Calculations on Rh$_{2}$IrPt$_{4}$Cu$_{2}$ in I4mm with r2SCAN+rVV10 yield a calculated band gap of 0.00 eV.

With r2SCAN meta-GGA, we obtain for HfMoP in I4/mmm a volume of 16.1 Å³ per atom.

Calculations on TlInBr2 in Pmmn with DD-RSH-CAM with spin-orbit coupling yield a calculated excess of the least direct gap over the band gap by DD-RSH-CAM of 0.00 eV.

Calculations on NaCa$_{3}$Rh$_{3}$H$_{12}$ in R$\bar{3}$m with r2SCAN meta-GGA yield a formation energy of -0.61 eV per atom.

With r2SCAN meta-GGA, we obtain for Mo5SiP2 in Fmmm (no spin) a volume of 13.9 Å³ per atom.

With r2SCAN meta-GGA, we obtain for Li$_{6}$PdSi$_{2}$ in P3m1 a volume of 13.8 Å³ per atom.

With r2SCAN meta-GGA, we obtain for CeNiSi2 in Cmcm a volume of 16.9 Å³ per atom.

With r2SCAN+rVV10, we obtain for K$_{2}$TiO$_{2}$F$_{2}$ in P2$_{1}$/m a bulk modulus of 69 GPa.

Calculations on antiperovskite Li$_{3}$HSe with r2SCAN meta-GGA yield a formation energy of -1.01 eV per atom.

With HSE06 hybrid DFT, we obtain for PbSn$_{4}$SiO$_{4}$(PO$_{4}$)$_{2}$ in Iba2 a calculated least direct gap of 4.36 eV.

Calculations on NaAgAl2Cl8 in I-4 with r2SCAN+rVV10 yield a magnetic moment of 0.00 μB per atom.

With r2SCAN+rVV10 with independent particles and HSE06's gap, where absorption reaches 1 per μm, we obtain for CsAg$_{3}$Te$_{2}$ in C2/m a photon energy at which absorption reaches 1 per μm of 1.33 eV.

With r2SCAN+D4, we obtain for BiZnAsBr$_{2}$ in Pm an electron effective mass of 0.16 electron masses.

With HSE06 with spin-orbit coupling, we obtain for MoAsTe$_{2}$ in P$\bar{3}$m1 an excess of the least direct gap over the band gap by HSE06 with spin-orbit coupling of 0.30 eV and a narrowing of HSE06's band gap by spin-orbit coupling of 0.01 eV.

Calculations on Li$_{2}$NiSi in R$\bar{3}$m with r2SCAN, for the best-conducting or the mean polarisation yield an energy of the lowest plasmon for the best-conducting or the mean polarisation of 16.58 eV.

Calculations on antifluorite Rb$_{2}$O with the Bethe-Salpeter equation (on r2SCAN's bands) yield a binding energy of the lowest singlet exciton by the Bethe-Salpeter equation of 0.620 eV.

In the lab, HgBr (I4/mmm) shows a refractive index of 2.12 (β, tetragonal, in the basal plane). With r2SCAN, of the electrons alone, we obtain for HgBr in I4/mmm a birefringence of 0.742 and a refractive index of 2.412.

With scattering in proportion to the density of states in r2SCAN with spin-orbit coupling, we obtain for ordered K$_{0.5}$Li$_{0.5}$ZnBi in P$\bar{3}$m1 (temperature: 300, doping: 20) a Seebeck coefficient with 10²⁰ electrons per cm³ at 300 K, with scattering in proportion to the density of states of -2 μV/K and a Seebeck coefficient with 10²⁰ holes per cm³ at 300 K, with scattering in proportion to the density of states of -79 μV/K.

Calculations on BeCN$_{2}$ in I$\bar{4}$m2 with HSE06 hybrid DFT yield a calculated least direct gap of 5.61 eV and a density of 2.15 g/cm³.

In the lab, La3Al (P63/mmc) shows a density of 5.971 g/cm³ (hexagonal, X-ray density). Calculations on Ni3Sn-type La$_{3}$Al in P6$_{3}$/mmc with r2SCAN meta-GGA yield a density of 5.95 g/cm³, an energy above competing phases of -26 meV/atom, a cohesive energy of 4.11 eV/atom and a states at Fermi level of 1.15 per eV per atom.

Calculations on Sc$_{2}$RhPd in Fm$\bar{3}$m with DFT (PBEsol) yield a resistivity at 300 K of a square wire 8 nm wide of 14.2 μΩ cm.

With DFT (PBE), we obtain for ZrNiGeSi2 in Cmmm a formation energy of -0.51 eV per atom.

Calculations on NaCaSb in F$\bar{4}$3m with r2SCAN+rVV10 yield a volume of 32.8 Å³ per atom.

In the lab, Fe (Im-3m) shows a volume of 11.78 Å³/atom (298 K, diffraction). Calculations on α-Fe with r2SCAN meta-GGA yield a volume of 11.8 Å³ per atom.

Calculations on AgZn$_{2}$InTe$_{4}$ in I$\bar{4}$2m with r2SCAN+rVV10 yield a density-of-states mass of the electrons of 0.10 mₑ, an electron mass in the lightest direction of 0.10 mₑ, an electron mass in the heaviest direction of 0.11 mₑ, an electrons' distance to the next band at their edge of 1.29 eV, a density-of-states mass of the holes of 1.08 mₑ and a hole mass in the lightest direction of 0.46 mₑ.

With r2SCAN meta-GGA, we obtain for TlPb2InS4 in Cmmm an electronic permittivity of 11.54.

With DFT (PBEsol), we obtain for LiNi$_{2}$Sn$_{2}$ in P$\bar{6}$m2 a calculated band gap of 0.00 eV.

Calculations on CaNiSb in F-43m with r2SCAN+rVV10 yield a formation energy of -0.58 eV per atom.

With r2SCAN meta-GGA, we obtain for ScCd2In3 in P-3m1 a formation energy of -0.24 eV per atom.

Experiment gives PtCu3 (Pm-3m) a formation enthalpy of -43.2 kJ/mol. With DFT (PBEsol), we obtain for L12 PtCu$_{3}$ (compare: elements) a volume in PBEsol of 12.33 Å³ per atom and a formation energy in PBEsol of -0.129 eV per atom.

With PBEsol with the coupling to phonons, we obtain for RaPdHg in P$\bar{6}$2m a Sommerfeld coefficient γ of 4.71 mJ/(mol K²).

Calculations on CaBiO$_{2}$I in I4mm with at 0 K, r2SCAN+rVV10 yield a largest clamped Pockels coefficient r of 8.24 pm/V, a largest clamped n³r of 91.5 pm/V and a clamped n³r over the permittivity along the field in the best direction of 5.56 pm/V.